Computed values

[SevenNet-0 (machine-learned potential)] Cr2Se3 (space group R-3), +2.25% uniaxial strain along [0001]: volume = 20.7 Å³ per atom; vs observed: unstrained Cr2Se3 (R-3): volume 19.49 Å³/atom (diffraction)
[PBE+D3(BJ)] Ga₂TeSe (space group #160): hole mass (harmonic mean over directions) = 0.192 m_e, shear modulus (Hill average) = 18.84 GPa, Young's modulus (Hill average) = 46.54 GPa, elastic constant C11 = 80.53 GPa, elastic constant C12 = 20.22 GPa
[PBE+D3(BJ)] BiSbTe₃ (space group #8), at 3 gigapascals: lattice constant a = 15.09 Å, lattice constant b = 4.202 Å, lattice constant c = 9.310 Å, density = 8.041 g/cm³, mean distance to the nearest neighbour = 2.937 Å, shortest distance from Sb to its first shell of neighbours = 2.873 Å
[TPSS] Ba₃Pb₃Ta₄S₁₆ (space group #12): computed smallest direct gap = 1.975 eV
[PW91] antimony telluride, atomically thin sheet: electron affinity = 4.01 eV
[PBE] Fe₃Ni₂ (space group #71): formation energy = 0.00 eV per atom
[CHGNet 0.3.0 (machine-learned potential)] CuFeV₄O₁₂ (space group #2): bulk modulus = 30 GPa
[PET-OMat-S (machine-learned potential)] K₂PtSeS (space group #47), (001) in-plane biaxial strain of -2.4%: energy relative to the unstrained cell = 9.292 meV/atom, mean in-plane stress, positive in tension = -2.414 GPa